{"compound": "Ti6CoPt", "space_group": "I4/mmm", "system": "-1% biaxial strain in the (001) plane", "method": "HSE06 hybrid DFT", "volume [Å³ per atom]": 15.4}
{"compound": "PbMgSSe", "space_group": "R3m, no. 160", "method": "DFT (PBEsol)", "lowest optical phonon at the zone centre (negative if imaginary) [cm⁻¹]": 74.25}
{"compound": "SnZnCdO4", "space_group": "Pmma, no. 51", "system": "uniaxial strain ∥ [001]: -3%, transverse dimensions constant", "method": "HSE06@PBE", "calculated band gap [eV]": 2.20}
{"compound": "C8H12", "space_group": "C2/c", "method": "HISS", "calculated band gap [eV]": 7.85}
{"compound": "MgLa2MnO6", "space_group": "R-3", "method": "HSE06 hybrid DFT", "largest spin moment on one atom [μB]": 2.703}
{"compound": "Mn5In", "space_group": "Cmmm", "method": "r2SCAN meta-GGA", "remark": "doubtful: it relaxed to a cell whose proportions differ from the given one's by over 8%", "volume [Å³ per atom]": 16.1}
{"compound": "Co13Cr3", "space_group": "Amm2, no. 38", "method": "PET-OMat-S (machine-learned potential)", "remark": "without LO-TO splitting", "highest zone-center phonon frequency [cm⁻¹]": 269}
{"compound": "Co3Ni", "space_group": "P63/mmc", "system": "-2.4% uniaxial strain along [1-100]", "method": "DFT (PBEsol)", "calculated band gap [eV]": 0.00}
{"compound": "double perovskite TaAlSr2O6", "system": "(110)-plane biaxial strain: +0.5%", "method": "r2SCAN0", "onset of strong absorption (10 per μm) [eV]": 6.866, "reflectance at 589 nm [%]": 9.984, "refractive index at 589 nm": 1.924, "extinction coefficient at 589 nm": 0.000, "refractive index at 193 nm": 2.418, "extinction coefficient at 193 nm": 0.019}
{"compound": "Gd3HfO", "space_group": "P-4m2", "method": "PBEsol+U", "net magnetic moment [μB per atom]": 0.00}
{"compound": "β-cristobalite SiO2", "space_group": "I-42d, no. 122", "system": "(100)-plane biaxial strain: -1.2%", "method": "GLLB-SC", "hole mass (harmonic mean over directions) [m_e]": 3.132}
{"compound": "RhZrLiSi", "space_group": "F-43m, no. 216", "method": "DFT-LDA", "mean electron effective mass [electron masses]": 0.44}
{"compound": "PtCoBr6", "space_group": "C2/m, no. 12", "system": "collinear AFM, moments changing sign from one (110) plane to the next", "method": "PBEsol+SOC", "net magnetic moment [μB per atom]": 0.00}
{"compound": "GaIn2As3", "space_group": "C2/m, no. 12", "system": "(001)-plane biaxial strain: +2%", "method": "vdW-DF-cx", "calculated band gap [eV]": 0.00}
{"compound": "Ni8CoFe3", "space_group": "Cmmm, no. 65", "system": "ε_biax = +1.5% in the (001) plane, all other strains zero", "method": "PET-OMat-S (machine-learned potential)", "energy relative to the unstrained cell [meV/atom]": 6.008, "mean in-plane stress, positive in tension [GPa]": 5.718}
{"compound": "In2Se3", "space_group": "R-3m, no. 166", "system": "at 2 gigapascals", "expt.": "In2Se3 (β, R-3m) at ambient pressure: band gap = 1.42 eV (single crystal, extrapolated to 0 K, assuming intrinsic conduction, electrical conductivity)", "method": "DFT-LDA", "calculated band gap [eV]": 0.00}
{"compound": "In2Pd", "space_group": "I4/mcm, no. 140", "method": "DFT-LDA", "remark": "doubtful: it includes the strain energy of another functional's geometry", "formation energy [eV per atom]": -0.42}
{"compound": "Sc2PSbO8", "space_group": "Cmmm, no. 65", "method": "DFT (PBEsol)", "bulk modulus [GPa]": 205}
{"compound": "Rh2NbZr2", "space_group": "Immm, no. 71", "method": "optB88-vdW", "volume [Å³ per atom]": 19.0}
{"compound": "Ni2CrHg5O8", "space_group": "P4/mmm, no. 123", "method": "HSEsol", "largest spin moment on one atom [μB]": 2.578}
{"compound": "C14H8S2", "space_group": "P21/c, no. 14", "method": "HLE17", "remark": "doubtful", "hole mass (harmonic mean over directions) [m_e]": 5.351}
{"compound": "RuHfGe", "space_group": "Ima2, no. 46", "method": "HSEsol", "remark": "doubtful: it includes the strain energy of another functional's geometry", "energy relative to the P-62m structure [meV/atom]": -21.78}
{"compound": "B2 YSb", "expt.": "YSb (Fm-3m): volume = 29.28 Å³/atom (diffraction)", "method": "rMS-RPBEl", "volume [Å³ per atom]": 27.4}
{"compound": "NiTi", "space_group": "P-3", "system": "+0.5% uniaxial strain along [0001]", "expt.": "unstrained NiTi (P-3): volume = 13.66 Å³/atom (diffraction)", "method": "r2SCAN meta-GGA", "volume [Å³ per atom]": 13.3}